First-principles data

trigonal ZnCdMg₄O₆ (P3̄m1); B1WC; calculated bandgap energy: 3.67 eV
LaIrGe3 (I4mm); vdW-DF-C09; calculated bandgap energy: 0.00 eV [measured: band gap = 0 eV (a metal, no gap)]
orthorhombic AgPdO₂ (Pmna); DFT-r2SCAN; calculated bandgap energy: 0.00 eV
tetragonal Al₂Cu₃Ta (P4/mmm); DFT-PBEsol; calculated bandgap energy: 0.00 eV
L12 TaRh3 (Pm-3m), +1.2% uniaxial strain along [001]; DFT-PBEsol; calculated bandgap energy: 0.00 eV
rhombohedral SnHfCd₂O₆ (R3), (0001)-plane biaxial strain: -1.5%; TM; calculated bandgap energy: 2.09 eV
triclinic Sn₃Se₃S₂Te (P1); rVV10 (remark: doubtful: the gap is so narrow that the bands may be crossed or inverted); calculated bandgap energy: 0.03 eV
hexagonal LiNa₂P (P6₃/mmc); HSEsol; calculated bandgap energy: 1.49 eV
β-cristobalite SiO₂ (I4̄2d); evGW0@r²SCAN; calculated bandgap energy: 9.49 eV [measured: SiO2 (phase not stated): band gap = 9.0 eV (300 K)]
monoclinic CdCaC₄N₄S₄ (C2); DFT-r2SCAN; calculated bandgap energy: 3.30 eV
monoclinic NiPSe₃ (C2/m), (001)-plane biaxial strain: +1.2%; r²SCAN+rVV10 (remark: not the ground state); calculated bandgap energy: 0.45 eV [measured: unstrained NiPSe3 (C2/m): optical gap = 1.2 eV]
monoclinic In₂Tl₃I₅ (C2/m); HSEsol; calculated bandgap energy: 2.23 eV